Fe₃GaSn₂ in P6/mmm, #191
functional: DFT (LDA)
largest spin moment on one atom: 1.836 μB

ordered Sn₀.₁₂₅Ge₀.₁₂₅Si₀.₇₅ in Pm, #6
functional: DFT-PBEsol
highest zone-centre vibration of the computed cell: 491.8 cm⁻¹
energy of mixing from GeSi3 and SnSi3 in the Pmm2 structure: 8.717 meV/atom

GeO in Imm2, #44, under 4 GPa
functional: rVV10
remark: without LO-TO splitting
highest zone-center phonon frequency: 512 cm-1

AuLaSe₂ in Pnnm, #58
functional: hybrid DFT (HSE06)
remark: without LO-TO splitting
highest zone-center phonon frequency: 229 cm-1

orthorhombic InLaO₃
functional: DFT-PBEsol
static dielectric constant: 26
experiment: static permittivity = 23.7 (orthorhombic perovskite, single crystal)

MgCdZn2S4 in Amm2
functional: DFT (r2SCAN)
lowest optical phonon at the zone centre (negative if imaginary): 29.39 cm⁻¹

Cd₂S₂Te₃Zn₃ in R3m, #160, +1.6% isotropic strain within the (0001) plane
functional: hybrid DFT (HSE06)
lowest optical phonon at the zone centre (negative if imaginary): 27.03 cm⁻¹

ZnBi2SnO6 in R3
functional: r2SCAN+D3(BJ)-ATM
remark: without LO-TO splitting
highest zone-center phonon frequency: 647 cm-1

MgN₄WZn₂ in I-42m, #121
functional: DFT (r2SCAN)
lattice constant a: 4.699 Å
lattice constant c: 8.964 Å
density: 6.626 g/cm³
mean distance to the nearest neighbour: 1.938 Å

C₂NbV₂ in R-3m, #166
functional: DFT (r2SCAN)
remark: without LO-TO splitting
highest zone-center phonon frequency: 625 cm-1

InN₄Sc₂Y in P2/m, #10
functional: DFT (r2SCAN)
mean distance from the Y site to its 6 nearest neighbours: 2.376 Å

cubic perovskite BaO₃Zr, applied [110]–[001] shear of +3%
functional: r2SCAN+D3(BJ)-ATM
energy relative to the unstrained cell: 3.809 meV/atom
shear stress: 2.753 GPa